First-principles data

| Compound | Space group | Case | Functional | Remark | Result | expt. |
|---|---|---|---|---|---|---|
| HfWN2 | P-6m2 | - | WC | - | density of states within about 0.2 eV of the Fermi level 0.295 states/eV per atom | - |
| Ta3Nb3Si4 | Amm2 | +0.8% (001) biaxial strain | PBE | - | density of states within about 0.2 eV of the Fermi level 0.632 states/eV per atom; energy relative to the unstrained cell 2.150 meV/atom; mean in-plane stress, positive in tension 2.858 GPa | - |
| Y3Ni13B2 | P6/mmm | at a pressure of 4.5 GPa | r2SCAN | - | magnetic moment 0.09 μB per atom | Y3Ni13B2 (phase not stated) at ambient pressure: saturation moment per atom = 0.0139 μB (5 K, in 5 T, weak ferromagnetism) |
| LaVO3 | Imma | - | PBE | - | magnetic moment 0.40 μB per atom | - |
| CdZnSeTe | Pmm2 | -2.4% (100) biaxial strain | PBE | - | volume 28.8 Å³ per atom | - |
| Mg3Mn2In | Fd-3m | - | PBE | - | lattice constant a 12.46 Å | - |
| CaTaO3 | Pm-3m | - | MACE-MPA-0 (machine-learned potential) | without LO-TO splitting | highest zone-center phonon 608 cm⁻¹ | - |
| WAl2NbCo8 | P3m1 | - | r2SCAN | - | density of states within about 0.4 eV of the Fermi level 0.976 states/eV per atom; spin polarisation near the Fermi level -37.89 %; largest spin moment on one atom 1.529 μB | - |
| PtPdSe2S2 | P2_1/c | -0.8% (001) biaxial strain | PET-MAD-S 1.6 (machine-learned potential) | - | volume 22.2 Å³ per atom | - |
| Hf2Zr3VN6 | C2 | +3% strain applied along the [010] axis | r2SCAN | - | volume 11.6 Å³ per atom | - |
| ZrSn2PtSe8 | C2/m | shear strain of +3% between the [001] and [010] directions | revTPSS | - | calculated smallest direct gap 0.303 eV | - |
| HfO2 | P42/nmc | -1% uniaxial strain along [001] | PBE | - | volume 11.2 Å³ per atom | unstrained HfO2 (P21/c): volume = 11.53 Å³/atom (diffraction) |